First-principles data

Q: What does PET-OMAD-S (machine-learned potential) give for CoIn2 [Cmc21] (at 7.5 GPa)?
A: The cell volume per atom is 18.3 Å³ per atom.
Experimentally, CoIn2 (Fddd) at ambient pressure has a volume of 18.46 Å³/atom (diffraction).